Calculated properties

Calculations on Ta2O5 (I4/mmm) with DFT-LDA yield a calculated min. direct gap of 1.531 eV. Experiment gives Ta2O5 (Amm2) a band gap of 4.0 eV (powder, diffuse reflectance).